First-principles data

Y4Pd3 in C2/m
functional: r2SCAN
largest atomic moment: 0.11 μB
magnetisation: 0.03 T
size of the spin polarisation at Fermi level: 9 %
lead of parallel spins over the best other order: 18 meV per magnetic atom

NiAs-type CrSe in P63/mmc
functional: r2SCAN
largest atomic moment: 3.71 μB
magnetisation: 1.21 T
size of the spin polarisation at Fermi level: 100 %
lead of parallel spins over the best other order: 25 meV per magnetic atom
lab value: ordered moment 2.9 μB (powder, for Cr, in the basal plane, neutron diffraction)

ZrOsB in Pmma
functional: r2SCAN
formation energy: -0.70 eV/atom

KFeCoP2 in I-4m2
functional: r2SCAN
volume: 18.0 Å³/atom